DFT results

- Pt3Hg3In2 (space group Pm): PBE lattice parameter a 5.542 angstrom, unit-cell edge length b 4.139 angstrom, lattice constant c 7.487 angstrom, mass per unit volume 13.71 g/cm^3, ⟨dNN⟩ 2.790 angstrom, angle between the a and c axes of the conventional cell 92.99 deg
- Cd3Se2Te (space group Cmc21), -3.6% uniaxial strain along [100]: PBEsol elastic strain energy 5.259 meV atom⁻¹, σ (uniaxial, tension positive) -1.559 GPa
- PtAgCu3 (space group Cm): PET-OMat-S (machine-learned potential) (remark: without LO-TO splitting) highest Γ-point phonon frequency 220 cm-1
- iron selenide (FeSe), ultrathin sheet, +0.5% biaxial strain in its plane: LDA (remark: doubtful; without LO-TO splitting) highest Γ-point phonon frequency 355 cm-1
- InAlBi2 (space group P3m1): PET-OMAD-S (machine-learned potential) volume 34.9 Å3/atom
- copper chromium disulfide (CuCrS2) (space group R3m), +3% biaxial strain in the (0001) plane: LDA (remark: without LO-TO splitting) highest Γ-point phonon frequency 410 cm-1
- Fe2IrPd (space group P4/mmm), +0.8% biaxial strain in the (001) plane: r2SCAN maximum local spin moment 3.275 μB
- LiGa3 (space group Pm-3m): r2SCAN (remark: without LO-TO splitting) highest Γ-point phonon frequency 317 cm-1
- CsFeMo2O8 (space group P-3m1): r2SCAN ΔHf -2.13 eV per atom
- K2CaC2O6 (space group R-3m), +3% uniaxial strain along [1-100]: PBEsol volume 13.8 Å3/atom [observed: unstrained K2CaC2O6 (R-3m): volume 13.83 Å³/atom (diffraction)]
- Ca2PbSnO6 (space group P4/mmm): MACE-MPA-0 (machine-learned potential) (remark: without LO-TO splitting) highest Γ-point phonon frequency 763 cm-1
- RuCoNi (space group I4mm): SevenNet-l3i5 (machine-learned potential) (remark: without LO-TO splitting) highest Γ-point phonon frequency 347 cm-1